DFT results

| Crystal | Space group | System | Method | Remark | Result | lab value |
|---|---|---|---|---|---|---|
| RhCuAl4 | I422 | -2% uniaxial strain along [001] | DFT (PBEsol) | doubtful: the run may have ended in a false, metastable or unconverged electronic or spin state | V/N 14.8 Å³/atom | - |
| Fe2LuO4 | R-3m | AFM, alternating (10-10) planes | HSEsol | - | total magnetic moment per atom 0.00 Bohr magnetons per atom | Fe2LuO4 (charge-ordered layered rhombohedral-derived, R-3m): saturation moment per atom = 0.4143 μB (magnetisation) |
| MoHfN2 | P-3m1 | - | revTPSS | - | density of states within about 0.2 eV of the Fermi energy 0.274 states/eV per atom | - |
| anatase TiO2 | I41/amd | at 4.5 GPa | MS2 | doubtful: it includes the strain energy of another functional's geometry | enthalpy relative to the Fd-3m phase -501.7 meV per atom | - |